Computed values

PBE run on Ba2Co2In [C2] finished: ΔHf = 0.16 eV/atom
Tersoff (force field) run on ordered Si0.5Ge0.5 [P3m1, #156], +0.75% shear strain between [1-100] and [0001] finished: strain energy Es = 0.192 meV/atom, shear stress = 0.386 GPa
PBEsol run on YScN2 [P3m1, #156], +2% biaxial strain in the (0001) plane, other dimensions held finished: strain energy Es = 13.98 meV/atom, mean biaxial stress (tension positive) = 8.591 GPa
LDA run on PdCo2 [C2/m, #12] finished: D(E) averaged from about 0.2 eV below to about 0.2 eV above EF = 1.110 states/eV per atom, spin polarisation of the electronic states near the Fermi level = -73.13 %, highest spin magnetic moment among all atomic sites = 1.796 Bohr magnetons
PBE+U run on Li5Cr2Fe5O12 [C2] finished: magnetic moment = 0.54 μB/atom
rVV10 run on SnCdO2 [Cm, #8] finished: average volume per atom = 16.6 A^3/atom
PBEsol run on LuNbO4 [P2/c, #13], +1.5% biaxial strain in the (001) plane finished: calculated bandgap energy = 3.34 eV
PBEsol run on ordered Sn0.2Si0.8C [Imm2, #44], +1% biaxial strain in the (001) plane, other dimensions held (remark: doubtful) finished: total (electronic + ionic) dielectric constant = 11.4
PBE run on WO2 [P21/c, #14], on the lattice of ZrO2 finished: D(E) averaged from about 0.4 eV below to about 0.4 eV above EF = 0.819 states/eV per atom
PBEsol run on AgO [P42/mmc], +1.6% biaxial strain in the (001) plane, other dimensions held finished: minimum optical phonon frequency ω_min at the Γ point (imaginary modes negative) = 121.5 cm^-1
PBE run on Ru2Co3Cu5 [P-6m2, #187], +2% biaxial strain in the (10-10) plane, other dimensions held finished: mean nearest-neighbour (NN) spacing = 2.585 Å, distance from copper to the closest atom in its first coordination shell = 2.606 Å, longest Cu–X distance (X = first-shell neighbor) = 2.657 Å
PET-OMat-S (machine-learned potential) run on Mo3B [Cmcm, #63] finished: average volume per atom = 13.2 A^3/atom
GFN1-xTB (tight binding) run on ordered AlP0.5As0.5 [P3m1, #156], -2.4% uniaxial strain along [0001] finished: strain energy Es = 4.799 meV/atom, uniaxial stress (tension positive) = -2.991 GPa
PBE run on sinoite (Si2N2O), +1.5% biaxial strain in the (010) plane finished: CBM effective mass = 0.45 m₀
PBEsol run on KNaFeF4 [Fmm2, #42] finished: average volume per atom = 14.8 A^3/atom
LAK run on rutile GeO2 [P42/mnm] (remark: doubtful: it includes the strain energy of another functional's geometry) finished: ΔHf = -1.87 eV/atom [observed: formation enthalpy = -580.1 kJ/mol (298.15 K)]